Computed values

Within N12, SrRu₂O₆ (P6₃/mcm) is found to have a bulk modulus of 101 GPa.

YTe (P-6m2) was studied in HSE06, where its density of states within about 0.2 eV of the Fermi energy equals 1.168 states/eV per atom and its Fermi velocity averaged over the Fermi surface equals 3.186 10⁵ m/s.

Within HSE06, Ni₂CuIn₂ (P3m1) is found to have a formation enthalpy of -0.09 eV per atom.

Within optB86b-vdW, Rh₇Ag (Fm3̄m) (+1.2% equibiaxial strain in (001)) is found to have a density of states within about 0.2 eV of the Fermi energy of 1.630 states/eV per atom.

naldrettite (Pd₂Sb) was studied in MACE-MPA-0 (machine-learned potential), where its bulk modulus equals 116 GPa.

Y₂Au₂ZnHg₂ (P1̄) was studied in PBEsol, where its cell volume per atom equals 21.0 Å³/atom.

Within r2SCAN, Mg3Hg2S3Te2 (I-4m2) is found to have a me* of 0.15 m_e.

Within SevenNet-l3i5 (machine-learned potential), Nb₂Mo₅ (I4/mmm) (remark: without LO-TO splitting) is found to have a maximum zone-center phonon frequency (no LO-TO splitting) of 198 cm⁻¹.

Within PBEsol, Pt₂Zr₂O (P4/mmm) is found to have a cell volume per atom of 15.6 Å³/atom.

CoIn₃ (P4₂/mnm) (+2.25% uniaxial deformation along [110], cell otherwise fixed) was studied in r2SCAN, where its mean distance to the closest neighbouring atom equals 2.612 Å, its shortest Co–X distance (X in the first shell) equals 2.589 Å and its maximum first-shell bond length around cobalt equals 3.026 Å.

KNbO3 (P4mm) (+1.8% shear strain between [110] and [001]) was studied in r2SCAN0, where its theoretical minimum direct band gap equals 5.430 eV.

Within rVV10, C₄H₂N₄S₄ (C2/c) (at 6 GPa) is found to have a cell volume per atom of 11.6 Å³/atom. In experiments on C4H2N4S4 (C2/c) at ambient pressure, the volume is 15.05 Å³/atom (291 K, diffraction).

Within PBEsol, LaRu₄Sb₁₂ (Im3̄) (+0.75% axial strain in the [001] direction) is found to have a density of states within about 0.4 eV of the Fermi energy of 0.511 states/eV per atom, an E_strained − E_unstrained of 0.752 meV/atom and a uniaxial normal stress (compression negative) of 1.390 GPa.

Cd₃CaO₄ (Cmmm) was studied in B1WC, where its theoretical band-gap energy equals 1.36 eV.

orthorhombic-I HfO2 (Pbca) was studied in DD-r2SCANH, where its theoretical band-gap energy equals 6.57 eV. Measurements on HfO2 (monoclinic, P21/c) find a band gap of 5.7 eV.

Within AM05, Sr₃Ga₂As₄ (C2/m) (+1% uniaxial deformation along [010], cell otherwise fixed) is found to have a density of states within about 0.2 eV of the Fermi energy of 0.082 states/eV per atom.

HfNbSnS6 (P-31c) was studied in HSE06+D3(BJ), where its theoretical band-gap energy equals 0.00 eV.

La₂InTe (Cmcm) was studied in r2SCAN, where its density of states within about 0.2 eV of the Fermi energy equals 0.641 states/eV per atom.

Within rev-vdW-DF2, Sb3Se4 (R-3m) (-2.4% uniaxial strain along [11-20]) is found to have a theoretical band-gap energy of 0.00 eV.

K2CaSnO4 (P2/m) was studied in PBEsol, where its cell volume per atom equals 14.8 Å³/atom.

In4SiS3 (Cmmm) was studied in HISS+SOC, where its density of states within about 0.4 eV of the Fermi energy equals 0.245 states/eV per atom.

TaIr₃Al₂ (P4/mmm) (at 5 GPa) was studied in HSE06, where its elastic constant C33 equals 498.4 GPa, its elastic constant C44 equals 171.3 GPa, its Hill-averaged Poisson ratio equals 0.268, its aggregate compressional wave velocity VP equals 5.644 km s⁻¹, its isotropic aggregate VS equals 3.177 km s⁻¹ and its ΘD (elastic) equals 438.4 K.

CdGa₄Sb₄Se (Cm) was studied in r2SCAN, where its cell volume per atom equals 28.9 Å³/atom.

Within HSE06, Mg₄Sn₃Se₅Te₂ (R3m) is found to have a theoretical band-gap energy of 0.57 eV.

Mn₄FeAl₅ (P4/mmm) was studied in MN15-L (remark: doubtful), where its magnetization M equals 0.22 Bohr magnetons per atom.

Mg3Y4Ag (P4/mmm) (-1.5% biaxial strain in the (110) plane) was studied in rSCAN, where its density of states within about 0.2 eV of the Fermi energy equals 0.969 states/eV per atom.

CoTe (I4/m) was studied in HSE12, where its density of states within about 0.2 eV of the Fermi energy equals 0.703 states/eV per atom.

Ca₂AgPt₃ (R3̄m) was studied in r2SCAN, where its formation enthalpy equals -0.83 eV per atom.

Pb₂CdS₂Se (Imm2) was studied in GLLB-SC, where its me* equals 0.20 m_e.

C₁₀H₁₂N₂O₄ (P1̄) was studied in r2SCAN+D3(BJ), where its theoretical band-gap energy equals 4.44 eV.

VNi₇ (Fm3̄m) (+1% equibiaxial strain in (001)) was studied in PBEsol, where its density equals 9.011 g/cm3, its mean distance to the closest neighbouring atom equals 2.460 Å, its shortest Ni–X distance (X in the first shell) equals 2.460 Å, its maximum first-shell bond length around nickel equals 2.487 Å and its ε⊥ (normal to the (001) plane) equals -1.265 %.

Within PET-OMat-S (machine-learned potential), BeCu₄S₅ (R3m) is found to have a wavenumber of the lowest-lying optical phonon at the Brillouin zone centre (negative if imaginary) of 45.20 cm⁻¹.